Computed values

Calculations on Li2O (Pnma) (+1.5% uniaxial strain along [001]) with rigid-ion Morse (force field) yield a volume of 8 A^3/atom. In experiments on unstrained Li2O (Fm-3m), the volume is 8.26 Å³/atom (diffraction).
With PET-OMat-S (machine-learned potential), we obtain for In4NAsBi2 (P3m1) (remark: without LO-TO splitting) a highest-frequency Γ mode without LO–TO splitting of 462 cm^-1.
With r²SCAN+rVV10, we obtain for Ni2RuTi2Si5 (P4mm) a volume of 13 A^3/atom.
With DFT (PBEsol), we obtain for Fe6NiCo (Cmmm) an enthalpy of formation of 0.0 eV/atom.
With DFT (r2SCAN), we obtain for Pb2NaYS4 (P2/m) a directional harmonic mean hole mass ⟨1/m_h*⟩⁻¹ of 0.421 m_e.
Calculations on NiPb3N2O (P4/mmm) with DFT-LDA yield a N(E) within ~0.2 eV of E_F of 0.610 states/eV per atom and a maximum local spin moment of 0.000 μ_B.
With SevenNet-l3i5 (machine-learned potential), we obtain for CoIrSi (P4/nmm) an enthalpy of formation of -0.5 eV/atom.
With vdW-DF-C09, we obtain for Cu4Ag3Pt (Pmm2) a N(E) within ~0.2 eV of E_F of 0.245 states/eV per atom.
Calculations on SbB3N4 (Cm) with DFT (r2SCAN) yield a N(E) within ~0.2 eV of E_F of 0.143 states/eV per atom.
With DFT (r2SCAN), we obtain for CuGaO2 (Fdd2) (remark: doubtful: the average over energy may be far from the value at the Fermi level itself, and can even change the other way) a N(E) within ~0.4 eV of E_F of 0.660 states/eV per atom.
With hybrid DFT (HSE06), we obtain for LaPdIn2Si (I4mm) (+5.4% shear strain between [001] and [100]) a N(E) within ~0.2 eV of E_F of 0.223 states/eV per atom.
With DFT (r2SCAN), we obtain for Ni8Fe3Mn (Fmmm) (+4.5% shear strain between [001] and [010]) a N(E) within ~0.4 eV of E_F of 0.655 states/eV per atom, a spin polarisation of the electronic states near the Fermi level of -56.18 %, a maximum local spin moment of 3.625 μ_B, an energy relative to the unstrained structure of 9.082 meV atom⁻¹ and a tangential stress of 5.768 GPa.
With hybrid DFT (HSE06), we obtain for BiNb2S6 (C2/m) (-0.5% biaxial strain in the (001) plane) a theoretical E_g of 0.0 eV.
Calculations on VBr2Cl (Ama2) (on the lattice of TiBr2Cl) with r²SCAN+rVV10 yield a theoretical E_g of 0.0 eV.
Calculations on PtMgLiSb (F-43m) with BLYP yield a bulk modulus of 74 GPa.
Calculations on GaHgCl4 (P-1) (+2.4% uniaxial strain along [100]) with HSE06+D3 yield a theoretical minimum direct band gap of 4.114 eV, an energy relative to the unstrained structure of 0.319 meV atom⁻¹ and a σ_uniaxial (tensile > 0) of 0.258 GPa.
With DFT (r2SCAN), we obtain for Ni2RuW (I4/mmm) a calculated density of 13.38 g/cm3, an average nearest-neighbour interatomic distance of 2.573 Å, an a-axis length of 3.639 Å, a c lattice constant of 7.543 Å and an average distance from the Ru site to its 12 nearest neighbors of 2.605 Å.
Calculations on K2NaP (P63/mmc) with DFT (PBEsol) yield a frequency of the lowest Γ-point optical mode (negative values denote imaginary frequencies) of 70.37 cm^-1.
Calculations on Pt6Rh2Mn (C2/m) with BLYP (remark: not the ground state) yield a net magnetic moment μ of 0.4 μB per atom.
Calculations on Al6AgCo5 (Cmmm) with LAK (remark: doubtful: it includes the strain energy of another functional's geometry) yield an enthalpy of formation of -0.3 eV/atom.
With DFT (PBEsol), we obtain for NiPt3MnRu (P4mm) (at 2 GPa) a volume of 14 A^3/atom.
Calculations on SbNO (I2_12_12_1) (-3% uniaxial strain along [001]) with DFT (PBEsol) yield a volume of 20 A^3/atom.
With SevenNet-0 (machine-learned potential), we obtain for AgBC4As4 (P-43m) a frequency of the lowest Γ-point optical mode (negative values denote imaginary frequencies) of -47.62 cm^-1.
Calculations on NiCo (R-3m) with WC yield a net magnetic moment μ of 1.1 μB per atom. Measurements on NiCo (alloy, Fm-3m) find a saturation moment per atom of 1.235 μB (magnetic induction).
Calculations on NiPd4Ru4 (I4/mmm) (+3% uniaxial strain along [001]) with DFT-LDA yield a N(E) within ~0.2 eV of E_F of 1.510 states/eV per atom.
With DFT (PBEsol), we obtain for UNCl (P4/nmm) (+2% uniaxial strain along [001]) a maximum local spin moment of 1.545 μ_B, an energy relative to the unstrained structure of 0.535 meV atom⁻¹ and a σ_uniaxial (tensile > 0) of 0.608 GPa.
With r²SCAN+rVV10, we obtain for MoV2SeTe5 (Cm) an a-axis length of 6.149 Å, a lattice constant b of 10.61 Å, a c lattice constant of 7.206 Å, a calculated density of 6.721 g/cm3, an average nearest-neighbour interatomic distance of 2.619 Å and a lattice angle β of the conventional cell of 106.0 °.
With SCAN, we obtain for Al6Si5 (R-3c) (at 10 GPa) a conduction-band effective mass of 0.22 m_e.
Calculations on IrLi2Na2O4 (C2/m) with optB88-vdW yield a net magnetic moment μ of 0.1 μB per atom.
With DFT (r2SCAN), we obtain for WAg (Pm-3m) (at 6 GPa) a volume of 16 A^3/atom.
With DFT (r2SCAN), we obtain for AlHgY2 (P4/mmm) an enthalpy of formation of -0.5 eV/atom.
Calculations on RbTe (P-62m) (at 0.5 GPa) with DFT (r2SCAN) yield a conduction-band effective mass of 0.28 m_e.